Simulation summary

PET-OMAD-S (machine-learned potential) run on Cd4HgZnSe6 in P3m1 (remark: without LO-TO splitting) finished: highest Γ-point phonon frequency = 217 cm-1
r2SCAN run on MgAgScSe3 in Cm finished: formation energy = -1.23 eV per atom
PBEsol run on hcp Fe in P63/mmc, +2.4% shear strain between [11-20] and [1-100] finished: D(E) averaged from about 0.2 eV below to about 0.2 eV above EF = 1.190 states/eV per atom, mean Fermi speed = 3.666 10⁵ m/s, strain energy per atom = 3.661 meV/atom, σ_shear = 4.897 GPa
PBEsol run on L12 UAl3, +2.25% uniaxial strain along [001] (remark: not the ground state; doubtful) finished: mean Fermi speed = 1.869 10⁵ m/s
MACE-MPA-0 (machine-learned potential) run on Co12PdRu3 in P-6m2 finished: isotropic shear modulus μ (Hill approximation) = 99.38 GPa, polycrystalline Young's modulus (Hill) = 255.6 GPa, elastic stiffness coefficient c11 = 350.4 GPa, elastic stiffness coefficient c12 = 144.8 GPa, elastic stiffness coefficient c13 = 105.7 GPa, elastic stiffness coefficient c33 = 377.4 GPa
r2SCAN run on Al4B3P3As4 in R3m, +0.75% uniaxial strain along [0001] finished: average volume per atom = 18.1 A^3/atom
LDA run on In3Al4P4Bi3 in R3m, on the lattice of In3Al4P4Sb3 finished: D(E) averaged from about 0.4 eV below to about 0.4 eV above EF = 0.232 states/eV per atom
AM05 run on LiHg2AlSe4 in I-4 finished: calculated band gap = 0.94 eV
MACE-MPA-0 (machine-learned potential) run on Fe3Ir in P6_3/mmc, +1.5% biaxial strain in the (0001) plane finished: average volume per atom = 12.8 A^3/atom
LDA run on Li2MgCuF6 in P4/mmm finished: magnetization M = 0.07 Bohr magnetons per atom
PBEsol run on MgGaSiN3 in Cc finished: average volume per atom = 10.9 A^3/atom
r²SCAN+rVV10 run on GeC in P6_3/mmc, -2.4% uniaxial strain along [0001] (remark: without LO-TO splitting) finished: highest Γ-point phonon frequency = 869 cm-1
PBEsol run on TiPd in P4/nmm finished: D(E) averaged from about 0.2 eV below to about 0.2 eV above EF = 1.040 states/eV per atom, mean Fermi speed = 2.708 10⁵ m/s
rVV10 run on C14H24Si2 in C2/m finished: average volume per atom = 9.5 A^3/atom [experiment: volume = 10.27 Å³/atom (173 K, diffraction)]
r2SCAN run on Ag3Sn5 in Pmmm finished: formation energy = 0.19 eV per atom
PBEsol run on L21 MnFe2Si, -1.5% biaxial strain in the (001) plane finished: magnetization M = 0.75 Bohr magnetons per atom [experiment: unstrained MnFe2Si (Fm-3m): saturation moment per atom = 0.4625 μB (2 K, spontaneous magnetization)]
r2SCAN run on W2TiVO8 in Cmmm (remark: not the ground state) finished: magnetization M = 0.24 Bohr magnetons per atom
optB88-vdW run on Au2CuIn in Fm-3m finished: D(E) averaged from about 0.2 eV below to about 0.2 eV above EF = 0.268 states/eV per atom, mean Fermi speed = 13.16 10⁵ m/s
r²SCAN+D4 run on C12H6N2O2S in P2_1/c, at 2 GPa finished: average volume per atom = 9.7 A^3/atom [experiment: C12H6N2O2S (P21/c) at ambient pressure: volume = 10.99 Å³/atom (120 K, diffraction)]
r2SCAN run on MgCdO2 in P4/mmm finished: average volume per atom = 11.6 A^3/atom
r2SCAN run on CeY3Rh4P4 in C2, +2% biaxial strain in the (001) plane, other dimensions held finished: strain energy per atom = 14.60 meV/atom, average in-plane normal stress (+ tensile, − compressive) = 5.981 GPa
PBEsol run on Ti2MoWAg6Al6 in Fmmm finished: D(E) averaged from about 0.4 eV below to about 0.4 eV above EF = 0.702 states/eV per atom
PET-OMat-S (machine-learned potential) run on In3GaAsSb3 in R3m finished: elastic stiffness coefficient c44 = 17.18 GPa, Poisson's ratio νH in the Hill approximation = 0.287, Vickers hardness predicted by an empirical model = 2.945 GPa, longitudinal wave speed cL in a polycrystal = 3.494 km s⁻¹, S-wave velocity of the polycrystalline material = 1.911 km s⁻¹, θD from the mean sound velocity = 197.4 K
PET-OMAD-S (machine-learned potential) run on Rh2Cu3Pt3 in C222 finished: bulk modulus = 230 GPa
PBEsol run on monoclinic LaNbO4, +1.5% shear strain between [100] and [010] finished: strain energy per atom = 0.440 meV/atom, σ_shear = 0.690 GPa
r²SCAN+D3(BJ) run on C6H3I2NSe3 in P-1 finished: formation energy = 0.21 eV per atom
M06-SX run on Nb6GaGe in Pm-3 finished: D(E) averaged from about 0.2 eV below to about 0.2 eV above EF = 0.670 states/eV per atom
r2SCAN run on Fe4SnC2Se in P-6m2, on the lattice of V4SnC2Se finished: mean nearest-neighbour distance = 2.197 Å, mean distance between the iron site and the 3 closest atoms = 2.028 Å
EAM (force field) run on CoCu7 in Fm-3m (remark: not the ground state) finished: lowest zone-centre optic mode frequency (negative when imaginary) = 105.8 cm-1
r2SCAN run on GaIn4AsSb4 in R3m, +1% uniaxial strain along [0001] finished: average lateral strain = -0.232 %
r2SCAN run on Sc6Ru4FeCo in P4/mmm, +1% uniaxial strain along [100] finished: magnetization M = 0.21 Bohr magnetons per atom
WC run on Na2LiPSe4 in I-4 finished: average volume per atom = 24.3 A^3/atom